DFT results

Within GGA-PBEsol, cubic ZrNbGa<sub>4</sub> [F-43m, no. 216] is found to have a DOS within ~0.4 eV of E<sub>F</sub> of 0.355 states/eV per atom, a G<sub>VRH</sub> of 73.21 GPa, an aggregate Young's modulus Y (VRH) of 186.4 GPa, an elastic stiffness c11 of 238.9 GPa, an elastic stiffness c12 of 85.96 GPa and an elastic stiffness c44 of 71.12 GPa.
Within GGA-PBEsol, tetragonal Ba<sub>3</sub>Lu<sub>2</sub>O<sub>6</sub> [I4/mmm, no. 139] (remark: without LO-TO splitting) is found to have a highest optical phonon frequency at Γ of 578 1/cm.
Ba2NiLi [R3m] was studied in GGA-PBEsol, where its V/N equals 34.2 Å³/atom.
Within DFT-LDA, monoclinic As<sub>2</sub>Se<sub>3</sub> (arsenic(III) selenide) [C2/m, no. 12] is found to have a V/N of 22.3 Å³/atom. As measured, it has a volume of 23.13 Å³/atom (diffraction).
LaNiBN [P4/nmm] was studied in PET-OMAD-S (machine-learned potential), where its lowest q = 0 optical phonon frequency ν<sub>opt</sub> (minus sign if imaginary) equals 48.68 1/cm.
Rb2NaNbO4 [I-42m] was studied in r²SCAN, where its V/N equals 20.9 Å³/atom.
Within HSE, cubic antiperovskite Ca<sub>3</sub>GeO [Pm-3m, no. 221] ([001] axis strained uniaxially by -0.75%) is found to have a computed direct band gap of 0.430 eV, an E<sub>strain</sub> of 0.476 meV atom⁻¹ and a uniaxial stress (tension positive) of -0.977 GPa. Experimentally, unstrained Ca3GeO (Imma) has a band gap of 0.8 eV (powder, diffuse reflectance).
Within r²SCAN, BeTe [F-43m] (+1.5% biaxial strain in the (111) plane, other dimensions held) is found to have a mean nearest-neighbour distance of 2.462 Å, a shortest Te–neighbor distance in the first coordination shell of 2.462 Å and a maximum distance from Te to its first-shell neighbors of 2.482 Å.
Y5LiS8 [I-4] was studied in r²SCAN, where its V/N equals 20.5 Å³/atom.
monoclinic BeZn<sub>2</sub>CdSeTe<sub>3</sub> [Pm, no. 6] (P = 4 GPa) was studied in HLE16, where its computed energy gap equals 2.05 eV.
Within GGA-PBEsol, Mg2Zn3S4Se [R3m] (remark: without LO-TO splitting) is found to have a highest optical phonon frequency at Γ of 381 1/cm.
monoclinic Ca<sub>2</sub>TaNbO<sub>7</sub> [Cm, no. 8] was studied in HLE16, where its mean electronic dielectric constant ε<sub>∞</sub> equals 3.183 and its directionally averaged long-wavelength refractive index equals 1.784.
Ba2FeH6 [Fm-3m] was studied in PET-OMat-S (machine-learned potential), where its heat of formation equals -0.47 eV per atom.
Within DFT-LDA, tetragonal YTiSi [P4/nmm, no. 129] is found to have a DOS within ~0.4 eV of E<sub>F</sub> of 1.105 states/eV per atom.
Within r2SCAN+D3(BJ)-ATM, tetragonal Rb₄OBrI [I4mm] (remark: doubtful) is found to have a directionally averaged hole effective mass (harmonic mean) of 1.310 m0.
Within GW (G₀W₀@HSE06), cubic LiHfPtIn [F-43m, no. 216] is found to have a computed direct band gap of 2.385 eV.
Within MACE-MPA-0 (machine-learned potential), triclinic Ca<sub>4</sub>Zn<sub>3</sub>HgAs<sub>4</sub> [P1, no. 1] (remark: without LO-TO splitting) is found to have a highest optical phonon frequency at Γ of 189 1/cm.
Within r2SCAN+D3(BJ), Se4O9 [R-3] (-1% biaxial strain in the (0001) plane) (remark: without LO-TO splitting) is found to have a highest optical phonon frequency at Γ of 831 1/cm.
hexagonal Sc<sub>4</sub>SnN<sub>2</sub>S [P-6m2, no. 187] was studied in HSE, where its DOS within ~0.2 eV of E<sub>F</sub> equals 0.277 states/eV per atom.
Within HSE, tetragonal LiCo<sub>2</sub>GaO<sub>4</sub> [I-42m, no. 121] (remark: without LO-TO splitting) is found to have a highest optical phonon frequency at Γ of 654 1/cm.
Within r²SCAN, hexagonal YAu<sub>2</sub>Al<sub>3</sub> [P6/mmm, no. 191] is found to have a ρ × λ parallel to the c axis of 18.52 10⁻¹⁶ Ω m².
Within r²SCAN, tetragonal In<sub>3</sub>IrAu<sub>2</sub> [P4/mmm, no. 123] is found to have a V/N of 18.9 Å³/atom.
Within GGA-PBEsol, R-niobia is found to have a heat of formation of -2.70 eV per atom. In experiments on Nb2O5 (phase not stated), the formation enthalpy is -462.96 kcal/mol (298 K).
tetragonal ScZrAl [P4/nmm, no. 129] was studied in r²SCAN, where its computed energy gap equals 0.00 eV.